PW91 gives ScZnAlO4 [R3m] (-3% biaxial strain in the (0001) plane, other dimensions held) an E_strain of 26.65 meV per atom and an average in-plane stress (σxx + σyy)/2 (tensile > 0) of -13.73 GPa.
PET-OMAD-S (machine-learned potential) gives orthorhombic WGeSi [#26] an E_f of -0.2 eV atom⁻¹.
PET-OMAD-S (machine-learned potential) predicts that monoclinic ordered CdS₀.₂₅Se₀.₂₅Te₀.₅ [#6] has an E_f of -0.5 eV atom⁻¹.
PET-OMat-S (machine-learned potential) predicts that monoclinic IrTiO₄ [#14] (uniaxially strained by -0.5% along [001]) has a mean atomic volume of 11 Å³ per atom.
DFT-r2SCAN predicts that trigonal Sn₄In₂CuAu [#164] has an average DOS within approximately ±0.2 eV of the Fermi level of 0.341 states/eV per atom.
DFT-PBEsol predicts that hexagonal Sn₆Mn₆Hf [#191] has a length of lattice vector a of 5.315 Å, a c of 8.814 Å, a density of 9.399 g/cc, an average nearest-neighbor distance of 2.699 Å, a smallest first-neighbour distance of manganese of 2.657 Å and a longest Mn bond length in the first coordination shell of 2.752 Å. Experiment gives it a = 5.449, c = 8.977 Å (300 K, neutron powder diffraction).
DFT-PBE predicts that hexagonal MoMnCN [#187] (shear strain of +3.38% between the [0001] and [11̄00] directions) has an average DOS within approximately ±0.2 eV of the Fermi level of 0.651 states/eV per atom, a spin polarization near EF of -9.88 % and a maximum atom-resolved spin moment of 2.416 μ_B.
PET-OMAD-S (machine-learned potential) predicts that Al2TaPO8 [P2] has a bulk elastic modulus of 236 GPa.